First-principles data

PET-OMAD-S (machine-learned potential) predicts that Ti2GaC MAX phase (P6_3/mmc) ([0001]–[11-20] shear strain: +3.6%) has an elastic strain energy of 5.589 meV per atom and a tangential stress of 3.696 GPa.
MACE-MPA-0 (machine-learned potential) gives zincblende cadmium oxide (under biaxial strain of -2% in the (110) plane) a mean atomic volume of 16.8 Å3/atom. When unstrained CdO (Fm-3m) is measured, the volume is 12.95 Å³/atom (diffraction).
PET-OMAD-S (machine-learned potential) gives ordered In0.875Al0.125N (Pm) (under biaxial strain of +1% in the (001) plane, other dimensions fixed) an elastic strain energy of 2.906 meV per atom and a half-trace of the in-plane stress tensor (compression negative) of 3.080 GPa.
PBEsol gives ordered LiTa0.5Nb0.5O3 (R3) (uniaxially strained by -0.75% along [0001]) a calculated electronic band gap of 3.49 eV.
HSE06@PBE predicts that lead selenide (Cmcm) (at p = 3 GPa) (remark: doubtful: the k-points may have missed a band edge, or a crossing of bands) has a calculated electronic band gap of 1.02 eV. In the lab, PbSe (phase not stated) at ambient pressure shows a band gap of 0.27 eV (300 K, at L point).
PET-OMat-S (machine-learned potential) gives PtNiGe (Pm) a ΔHf of -0.30 eV atom⁻¹.
GFN1-xTB (tight binding) predicts that ZrSi4GeN8 (I-4) has a mean atomic volume of 11.2 Å3/atom.
PBE predicts that Sr2HfRuO6 (C2/m) (under biaxial strain of -2% in the (001) plane) has a magnetic moment of 0.20 μ_B/atom.